Simulation summary

Within r2SCAN, Ta3MoZn2C2 in P3m1 is found to have an electron-phonon resistivity at 300 K of 43.4 μΩ·cm.
shcherbinaite (V2O5) (+3% biaxial strain in the (100) plane, other dimensions held) was studied in PBEsol, where its wavenumber of the lowest-lying optical phonon at the Brillouin zone centre (negative if imaginary) equals 68.81 cm⁻¹, its ε_∞ (isotropic average) equals 5.231 and its direction-averaged n(0) equals 2.287. Experiment gives unstrained V2O5 (Pmmn) an electronic permittivity of 4 and a refractive index of 2.42.
Within HSE06, Mg2LaTaO6 in C2/m is found to have a calculated energy gap of 4.60 eV.
ordered In0.2Al0.8Sb in Imm2, #44 was studied in PET-OMat-S (machine-learned potential), where its wavenumber of the lowest-lying optical phonon at the Brillouin zone centre (negative if imaginary) equals 40.89 cm⁻¹, its average κ_L at 300 K equals 14.22 W/(m·K) and its mean phonon thermal conductivity κ_ph at 300 K, excluding phonon-isotope scattering equals 14.35 W/(m·K).
Within GW (G0W0 from r²SCAN), MoVTe4 in P-6m2 (-4.5% uniaxial strain along [1-100]) (remark: doubtful: the gap is so narrow that the bands may be crossed or inverted) is found to have a calculated energy gap of 0.05 eV.
Within r2SCAN, zirconium nitride (Zr4N3) in Cmmm, #65 (on the lattice of Ti4N3) is found to have an electron-phonon coupling parameter of 0.540 and a 300 K electron mean free path of 6.767 nm.
Within PET-OMat-S (machine-learned potential), intermetallic AlRuPdIn in F-43m, #216 is found to have an enthalpy of formation of -0.41 eV per atom.
Cs4BeAs2 in R-3m was studied in PET-OMat-S (machine-learned potential) (remark: without LO-TO splitting), where its highest optical phonon frequency at Γ equals 738 cm⁻¹.
barium zinc bismuth fluoride (BaZnBiF) in P4/nmm, #129 was studied in r2SCAN (remark: without LO-TO splitting), where its highest optical phonon frequency at Γ equals 225 cm⁻¹.
TeS2 in R-3m, #166 was studied in HSE06+D3, where its average volume per atom equals 25.3 A^3/atom.
Within PET-MAD-S 1.6 (machine-learned potential), cesium potassium zinc phosphide (Cs2K2ZnP2) in R-3m, #166 (-0.75% biaxial strain in the (11-20) plane) is found to have an energy difference ΔE with respect to the unstrained lattice of 0.441 meV per atom and an average in-plane stress (tensile positive) of -0.253 GPa.
LaNi2Ge2 in I4/mmm was studied in PBEsol, where its average volume per atom equals 16.9 A^3/atom.
Within HSE12+SOC, intermetallic NiAl2 in Fm-3m, #225 is found to have an electronic density of states near the Fermi level (within about 0.2 eV) of 0.320 states/eV per atom and an average Fermi velocity of 12.25 10⁵ m/s.
Within TM, La3Y3Zn3AlGa2 in Imm2, #44 is found to have an electronic density of states near the Fermi level (within about 0.4 eV) of 0.748 states/eV per atom.
Within HSEsol, In4NSb2As in Pm is found to have an electronic density of states near the Fermi level (within about 0.4 eV) of 0.079 states/eV per atom and a mixing enthalpy with respect to Pmm2 In4NSb3 and Pmm2 In4NAs3 of 0.115 meV per atom.
AlGaPN in I-4m2, #119 was studied in GAM, where its enthalpy of formation equals 0.56 eV per atom.
Sn2TiSe6 in R-3 was studied in r²SCAN+D3(BJ), where its electronic density of states near the Fermi level (within about 0.2 eV) equals 0.182 states/eV per atom.
NaH2N in P-421m, #113 (-1.5% biaxial strain in the (001) plane, other dimensions held) was studied in DD-RSH-CAM, where its calculated energy gap equals 6.21 eV.
GaB3PAs3 in Cm, #8 was studied in r2SCAN, where its average volume per atom equals 15.2 A^3/atom.
Within HISS, cadmium hafnium nitride (CdHfN2) in P3m1, #156 is found to have a calculated energy gap of 2.95 eV.
Within rVV10, WCl6 in R-3 (at 4 GPa) is found to have an average volume per atom of 21.8 A^3/atom. In the lab, WCl6 (R-3) at ambient pressure shows a volume of 25.50 Å³/atom (diffraction).
yttrium platinum oxide (Y2PtO2) in I4/mmm, #139 was studied in r2SCAN, where its average volume per atom equals 17.2 A^3/atom.
ordered Mg0.5Cd0.5O in R-3m, #166 (+1% biaxial strain in the (0001) plane) was studied in LDA, where its average volume per atom equals 11.0 A^3/atom.
Within PBEsol, CsCl-type CoFe (+2.4% biaxial strain in the (110) plane, other dimensions held) (remark: without LO-TO splitting) is found to have a highest optical phonon frequency at Γ of 242 cm⁻¹.
Within MACE-MPA-0 (machine-learned potential), HfTaW2Si2 in Fmm2 is found to have a bulk modulus B of 245 GPa.
SrCaSc2Sb2O2 in Pmm2 was studied in MACE-MPA-0 (machine-learned potential), where its average volume per atom equals 25.0 A^3/atom.
intermetallic TiNbMo4 in F-43m, #216 was studied in SCAN, where its electronic density of states near the Fermi level (within about 0.2 eV) equals 0.691 states/eV per atom.
Within r2SCAN, Al3P2Sb in P3m1, #156 (-2.4% uniaxial strain along [11-20]) is found to have a calculated energy gap of 0.19 eV.
W2Zr2S7Se in P3m1 (on the lattice of W2Mo2S7Se) was studied in rVV10, where its electronic density of states near the Fermi level (within about 0.4 eV) equals 0.353 states/eV per atom.
FeB-type MnB (-1% biaxial strain in the (100) plane) was studied in PBEsol (remark: without LO-TO splitting), where its highest optical phonon frequency at Γ equals 801 cm⁻¹.
Within LC-ωPBE, RbK2ReO4 in I-4 (-0.8% biaxial strain in the (001) plane) is found to have an average volume per atom of 19.5 A^3/atom.
BeSnPAs in I212121, #24 was studied in r2SCAN, where its enthalpy of formation equals -0.27 eV per atom.